Compound; Symmetry; System; Functional; Result; measured
HfTiO4; C2; -; PBEsol; enthalpy of formation -3.38 eV atom⁻¹; HfTiO4 (orthorhombic alpha-PbO2 type, disordered, Pbcn): formation enthalpy = -2034 kJ/mol (powder, 298 K, oxide-melt solution calorimetry with tabulated oxide enthalpies)
L12 Ni₃Si; -; silicon-site gallium, sublattice concentration 1/8; PET-OMat-S (machine-learned potential); substitutional energy 0.59 eV; -
Cs2TiBrICl4; I4mm; (100) surface, 7.4 Å film; r2SCAN; E_vac − E_VBM 6.55 eV; -
Ti₃O₅ (titanium oxide); Cmcm; (001)-oriented surface, 14.6-Å-thick slab; PBE; near-Fermi-level density of states (DOS, window half-width ≈ 0.2 eV) 0.478 states/eV per atom; -